Calculated properties

| Compound | Space group | measured | Functional | Volume [Å³ per atom] |
|---|---|---|---|---|
| Al4Fe8Y | I4/mmm, tetragonal | - | r2SCAN | 14.0 |
| pyrite-type PtSb2 | Pa-3 | volume = 22.28 Å³/atom (diffraction) | r2SCAN+rVV10 | 22.6 |
| Mn3SiTi2 | P63/mmc, hexagonal | - | r2SCAN | 13.5 |
| MgCu2-type Al2La | - | - | r2SCAN | 22.4 |
| Pd2MnSn | Fm-3m | volume = 16.25 Å³/atom (diffraction) | r2SCAN | 16.3 |
| Fe3Pt | Fm-3m | Fe3Pt (Pm-3m): volume = 12.97 Å³/atom (diffraction) | r2SCAN | 13.0 |
| Co5O8 | F-43m, cubic | - | r2SCAN | 9.7 |
| Fe2I6Li | C2/c, monoclinic | - | r2SCAN | 41.0 |
| GeNiO2 | P1, triclinic | - | HSE06 | 13.0 |
| BiGaO4 | Cmmm, orthorhombic | - | HSE06 | 11.6 |
| Al4C5Ta2 | R-3m, rhombohedral | - | r2SCAN | 11.2 |
| Al6B4Cu2O17 | Cm, monoclinic | - | r2SCAN | 10.9 |